DFT results

1. rhombohedral Zn2SnSiO6 in R3, #146, +3% biaxial strain parallel to (11-20), zero out-of-plane strain: DFT (PBEsol) calculated minimum direct energy gap 1.445 eV
2. orthorhombic Cs2Se3 in Cmc2_1, #36: DFT-LDA calculated minimum direct energy gap 0.798 eV
3. trigonal YAl3N4 in P3m1, #156: DFT-LDA calculated minimum direct energy gap 2.530 eV
4. tetragonal lithium nitride hydride in I4_1/a, #88: DFT (PBE) calculated minimum direct energy gap 2.355 eV
5. tetragonal HfTiZr2O8 in P-42m, #111, uniaxially strained by -3% along [001], zero transverse strain: DFT (PBEsol) calculated minimum direct energy gap 3.417 eV
6. trigonal Be2Zn2S3Se in P3m1, #156: revPBE calculated minimum direct energy gap 2.125 eV
7. rhombohedral In2GaAlO6 in R3, #146: optB88-vdW calculated minimum direct energy gap 2.270 eV
8. orthorhombic BaSrPdO3 in Imm2, #44: WC calculated minimum direct energy gap 0.583 eV
9. monoclinic Sn2HfGeN4 in Cm, #8: DFT (PBE) calculated minimum direct energy gap 1.734 eV
10. orthorhombic TaVO5 in Pmn2_1, #31, biaxial ε∥ = +3%, (100) plane: DFT (PBE) calculated minimum direct energy gap 1.949 eV
11. CuAu-ordered AlGaN2 in P-4m2, #115: GW (G0W0@PBE) calculated minimum direct energy gap 3.816 eV
12. trigonal Sc2GaAl3N6 in P3m1, #156: PW91 calculated minimum direct energy gap 1.933 eV
13. gallium selenide, nanosheet, ε = +1% along the shortest lattice translation, zero transverse strain: PW91 calculated minimum direct energy gap 1.799 eV
14. beta-silicon nitride, under uniaxial strain of +2.4% in the [11-20] direction: DFT (PBE) calculated minimum direct energy gap 4.491 eV [experiment: unstrained Si3N4 (c (cubic), Fd-3m): band gap = 4.8 eV]
15. monoclinic Hf3SiO8 in C2/m, #12, +2% biaxial strain parallel to (010), zero out-of-plane strain: HSE06@PBE calculated minimum direct energy gap 4.429 eV
16. orthorhombic Cs2Pb2H3Br3 in Pmm2, #25: HSE06@PBE calculated minimum direct energy gap 1.660 eV
17. trigonal Sc2InN3 in P-3m1, #164, biaxial ε∥ = +1%, (10-10) plane: r2SCAN+D3(BJ) calculated minimum direct energy gap 1.827 eV
18. Al2InGaTeSe3, nanosheet, isotropic in-plane strain of -1%: DFT-LDA calculated minimum direct energy gap 1.783 eV
19. monoclinic AlB7N6P2 in Cm, #8: PBE+D3(BJ) calculated minimum direct energy gap 0.888 eV
20. platinum diselenide, nanosheet: hybrid DFT (HSE06) calculated minimum direct energy gap 2.272 eV
21. W4SeTe7 in P3m1: rev-vdW-DF2 calculated minimum direct energy gap 0.665 eV
22. half-Heusler TaFeSb: PBEsol0 calculated minimum direct energy gap 3.101 eV
23. CaC2-type barium peroxide: GW (G0W0@PBE) calculated minimum direct energy gap 3.971 eV
24. orthorhombic Zr2TiSiO8 in Cmmm, #65: DFT (PBE) calculated minimum direct energy gap 1.634 eV
25. h-boron nitride, biaxial ε∥ = +1.5%, (0001) plane: DFT-LDA calculated minimum direct energy gap 3.322 eV [experiment: BN (hexagonal (h-BN), P63/mmc): smallest direct gap = 6.45 eV (film, doped, 300 K, photocurrent excitation spectroscopy)]
26. trigonal GeSi11 in P3m1, #156: rVV10 calculated minimum direct energy gap 1.372 eV
27. monoclinic Ga5AlP6 in Cm, #8, +1.5% [001]/[010] shear strain: HSE06@PBE calculated minimum direct energy gap 2.374 eV
28. trigonal Mo2SeTe3 in P3m1, #156: GW (G0W0@PBE) calculated minimum direct energy gap 1.188 eV
29. monoclinic Si3Ge3N8 in Pm, #6, biaxial ε∥ = -0.5%, (001) plane: HSE06@PBE calculated minimum direct energy gap 4.702 eV
30. monoclinic silica in Cc, #9, uniaxially strained by -3.6% along [010], zero transverse strain: HSE06@PBE calculated minimum direct energy gap 7.616 eV [experiment: unstrained SiO2 (P42/mnm): optical gap = 8.75 eV (single crystal, 290 K, optical absorption threshold)]
31. cubic titanium dioxide in Fm-3m, #225: DFT (PBE) calculated minimum direct energy gap 1.768 eV [experiment: TiO2 (anatase, I41/amd): smallest direct gap = 3.5 eV]
32. Sn2ZrSe6, sheet: DFT (PBE) calculated minimum direct energy gap 0.828 eV